Ta3Ti5 in P4/mmm was studied in AM05 (remark: doubtful: it relaxed to a cell whose proportions differ from the given one's by over 8%), where its ΔE_f equals 0.1 eV per atom.

MoP in P-6m2 (+3% biaxial strain in the (11-20) plane) was studied in r²SCAN, where its lowest zone-center optical phonon frequency (negative if imaginary) equals 360.1 1/cm.

Within PET-MAD-S 1.6 (machine-learned potential), AuBaLaS2Se in Cmcm is found to have a ΔE_f of -1.9 eV per atom.

MgGa2SiN4 in Pmm2 was studied in PBEsol+D3, where its calculated E_gap equals 1.6 eV.

Within HSE, Br6CaNa2Pb in R3 is found to have an a of 7.504 Å, a lattice constant c of 20.24 Å, a density of 3.901 g/cm^3 and a mean nearest-neighbor separation of 2.936 Å.

Within r²SCAN, ZrAl2 in P6/mmm (-4.5% uniaxial strain along [1-100], other dimensions held) is found to have a mean nearest-neighbor separation of 2.604 Å, a shortest Zr–neighbor distance in the first coordination shell of 2.898 Å and a first-shell Zr bond distance (max.) of 3.199 Å.

Lu2SbTe in C2/m was studied in GAM, where its V/N equals 29 Å³/atom.

Within GGA-PBEsol, ordered Zn0.4Cd0.6S0.6Te0.4 in C2 is found to have a V/N of 25 Å³/atom.

Within r²SCAN, ordered In0.25Al0.75P0.5Sb0.5 in Cm (+2% biaxial strain in the (001) plane) (remark: without LO-TO splitting) is found to have a highest Γ-point phonon frequency of 406 1/cm.

Within r²SCAN, tellurium trioxide in R-3c (at 2 GPa) is found to have a V/N of 11 Å³/atom. Measurements on TeO3 (R-3c) at ambient pressure find a volume of 11.27 Å³/atom (diffraction).

yttrium(III) selenide in R-3c was studied in LDA, where its harmonic mean of the directional hole effective masses equals 0.434 m_0.

Within HSEsol, BiIn2Ni4SbTi4 in I-4 (-1% biaxial strain in the (001) plane) is found to have a calculated smallest direct gap of 0.573 eV, an energy relative to the unstrained structure of 2.918 meV atom⁻¹ and a mean in-plane stress (negative in compression) of -2.830 GPa.

Within rVV10, W2MoS5Se in Cm is found to have a harmonic mean of the directional hole effective masses of 0.740 m_0, a G_Hill of 35.74 GPa, a Hill-averaged Young's modulus of 88.63 GPa and a Hill-averaged Poisson ratio of 0.240.

Within GGA-PBEsol, ordered W0.5Mo0.5Si0.5Ge1.5 in Cm (+1% uniaxial strain along [100]) is found to have a density of states within about 0.2 eV of the Fermi energy of 0.221 states/eV per atom, an energy relative to the unstrained structure of 1.736 meV atom⁻¹ and a uniaxial normal stress (compression negative) of 3.643 GPa.

lead chloride in P21/m (+1.5% biaxial strain in the (100) plane, other dimensions held) was studied in vdW-DF2, where its lowest zone-center optical phonon frequency (negative if imaginary) equals 37.75 1/cm.

D022 vanadium trialuminide (+0.5% biaxial strain in the (110) plane) was studied in r²SCAN (remark: without LO-TO splitting), where its highest Γ-point phonon frequency equals 403 1/cm.

Within MACE-MPA-0 (machine-learned potential), ordered Zr0.5Ti1.5PbO2 in Amm2 is found to have a highest phonon frequency at q = 0 for the cell used in the calculation of 495.5 1/cm and a mixing enthalpy with respect to I4/mmm Zr2PbO2 and I4/mmm Ti2PbO2 of 9.416 meV atom⁻¹.

Within GGA-PBEsol, CrNbO6Sr2 in C2/m (+1% uniaxial strain along [010]) (remark: not the ground state) is found to have a V/N of 12 Å³/atom.

ZrSc7Bi4 in I-42m (on the lattice of ZrSc7Sb4) was studied in PET-OMat-S (machine-learned potential) (remark: without LO-TO splitting), where its highest Γ-point phonon frequency equals 268 1/cm.

ZrCu2Ga in Fm-3m (-1.5% uniaxial strain along [111]) was studied in r²SCAN+rVV10+SOC, where its density of states within about 0.2 eV of the Fermi energy equals 0.277 states/eV per atom, its Fermi velocity averaged over the Fermi surface equals 7.934 10⁵ m/s, its energy relative to the unstrained structure equals 1.839 meV atom⁻¹ and its uniaxial normal stress (compression negative) equals -2.857 GPa.

MAX-phase InNZr2 (-0.75% biaxial strain in the (0001) plane) was studied in HSE, where its density of states within about 0.2 eV of the Fermi energy equals 0.327 states/eV per atom, its energy relative to the unstrained structure equals 1.521 meV atom⁻¹ and its mean in-plane stress (negative in compression) equals -1.838 GPa.

LaMnSi in P4/nmm was studied in SevenNet-0 (machine-learned potential), where its ΔE_f equals -0.5 eV per atom.

Within HSE, Ni3W in Pm-3n is found to have a compression modulus of 271 GPa.

FeHf2Mn3 in R-3m (+2% uniaxial strain along [0001], other dimensions held) was studied in HSE, where its calculated E_gap equals 0.0 eV.

Within r²SCAN, ordered ZrPtSTe1.5Se1.5 in Cm is found to have a calculated E_gap of 0.0 eV.

Within HSE, AlHPRb in P63mc is found to have a V/N of 22 Å³/atom.

Within rev-vdW-DF2, Mg3Al in Fmmm is found to have a calculated E_gap of 0.0 eV.

Within PBEsol+SOC, Mn2PtSn in F-43m (remark: not the ground state) is found to have a density of states within about 0.2 eV of the Fermi energy of 1.562 states/eV per atom, a largest local spin magnetic moment μ_spin of 3.593 Bohr magnetons and a largest magnitude of the atomic orbital moment μ_L of 0.060 Bohr magnetons.

Within r²SCAN, L12 Rh3Ta in Pm-3m (-3.6% uniaxial strain along [110]) is found to have a density of states within about 0.2 eV of the Fermi energy of 0.487 states/eV per atom, a Fermi velocity averaged over the Fermi surface of 5.632 10⁵ m/s, an energy relative to the unstrained structure of 29.19 meV atom⁻¹ and a uniaxial normal stress (compression negative) of -18.83 GPa.

Pb2SSe2Sn in I4mm was studied in HSE, where its calculated smallest direct gap equals 0.488 eV and its harmonic mean of the directional hole effective masses equals 0.252 m_0.

CoTiW2 in Imm2 was studied in r²SCAN, where its density of states within about 0.2 eV of the Fermi energy equals 0.656 states/eV per atom, its Fermi velocity averaged over the Fermi surface equals 3.858 10⁵ m/s, its spin polarisation near the Fermi level equals 10.51 % and its largest local spin magnetic moment μ_spin equals 1.672 Bohr magnetons.

Cd3ClI2P in Pm was studied in HSE, where its V/N equals 35 Å³/atom.